- Ga₂AlPS₃ in Cm: GW (G₀W₀@r2SCAN) calculated lowest direct bandgap 2.672 eV
- Al2SeSCl2 in Pm, -2.4% uniaxial strain along [010]: PET-OMAD-S+D3(BJ) (machine-learned potential) volume 22.9 Å³ per atom
- In₂AlP₃ in C2/m, +0.75% biaxial strain in the (001) plane: WC DOS near EF (about ±0.2 eV) 0.317 states/eV per atom, direction-averaged in-plane stress σip (positive for tension) 0.875 GPa
- CaH₂F₄ in Fddd: DFT-PBEsol hole conductivity effective mass (directional harmonic mean) 4.258 m_e, Hill-averaged shear modulus GH 24.36 GPa, isotropic Young's modulus in the Voigt–Reuss–Hill (VRH) scheme 64.30 GPa, ν (Hill average) 0.320, speed of sound (longitudinal, polycrystalline) 5.884 km s⁻¹
- hcp Ni in P6₃/mmc: r2SCAN-L DOS near EF (about ±0.2 eV) 1.856 states/eV per atom, mean Fermi speed 2.274 10⁵ m/s, DOS spin polarization near EF -82.62 %, highest spin moment of any atom 0.672 Bohr magnetons [experiment: Ni (Fm-3m): ordered moment = 0.6 μB (for Ni, reduced to saturation at 0 K)]
- BaYCu₂Pb₂ in P3̄m1: PET-OMat-S (machine-learned potential) enthalpy of formation -0.37 eV/atom
- Ag₄Cl₂IBr in Aem2: GFN1-xTB (tight binding) average electron effective mass 0.70 m_e
- Cu3NbS3Se in R3m: LAK (remark: doubtful: it includes the strain energy of another functional's geometry) enthalpy of formation -0.78 eV/atom
- Ag₄Au₅Cu in P2/m: BEEF-vdW DOS near EF (about ±0.2 eV) 0.254 states/eV per atom
- Zr₂Ta₂NbRu in C2/m: DFT-PBEsol DOS near EF (about ±0.2 eV) 0.793 states/eV per atom
- Ba₂Ru₃O₈ in C2/m, -3.6% biaxial strain in the (001) plane: optB88-vdW DOS near EF (about ±0.4 eV) 0.653 states/eV per atom
- AuSbTe₂ in Amm2: DFT (LDA) DOS near EF (about ±0.2 eV) 0.396 states/eV per atom, mean Fermi speed 8.887 10⁵ m/s
- Ag2CuAl3 in P4/mmm: DFT-r2SCAN density 6.495 g/cm³, mean nearest-neighbour (NN) spacing 2.707 Å, lattice constant a 2.825 Å, lattice parameter c 11.54 Å, mean distance between the silver site and the 8 closest atoms 2.842 Å
- TaRh₂ in Cmcm: PET-OMat-S (machine-learned potential) enthalpy of formation -0.54 eV/atom
- zinc-blende ZnPo: PET-MAD-S 1.6 (machine-learned potential) (remark: without LO-TO splitting) top zone-centre optical mode 160 cm-1
- In₃AlN₃Sb in P3m1: DFT-r2SCAN DOS near EF (about ±0.2 eV) 0.169 states/eV per atom